Calculated properties

| compound | symmetry | theory | shear modulus μ [GPa] | Young's modulus E [GPa] | Poisson's coefficient ν | density [g cm⁻³] | K [GPa] | universal elastic anisotropy index | measured |
|---|---|---|---|---|---|---|---|---|---|
| ScCu2Ga2 | Immm | r2SCAN meta-GGA | 55.6 | 142 | 0.28 | 6.78 | 103 | 1.2 | - |
| NaZnPO4 | #14 | r2SCAN meta-GGA | 21.3 | 56.3 | 0.32 | 3.19 | 51.0 | 0.41 | - |
| BiFeO3 | C2/c | r2SCAN+U | 66.0 | 167 | 0.26 | 8.36 | 115 | 0.19 | BiFeO3 (R3c): density 8.4 g/cm³, bulk modulus 100 GPa (powder, synchrotron XRD in a diamond anvil cell at room temperature) |
| Sr3Au4Al2 | C2/m | r2SCAN meta-GGA | 18.3 | 49.0 | 0.34 | 8.17 | 50.7 | 0.81 | - |
| Pb2HgF6 | #71 | r2SCAN meta-GGA | 17.1 | 47.9 | 0.40 | 8.30 | 77.3 | 1.1 | - |
| Sc4GeN2S | P-6m2 | r2SCAN meta-GGA | 97.1 | 236 | 0.22 | 4.36 | 138 | 0.01 | - |
| Ba2Pd2Ge | #43 | r2SCAN meta-GGA | 17.8 | 47.6 | 0.34 | 7.08 | 46.9 | 0.52 | - |
| Y2GaGe | #11 | r2SCAN meta-GGA | 58.7 | 141 | 0.20 | 5.72 | 79.6 | 0.28 | - |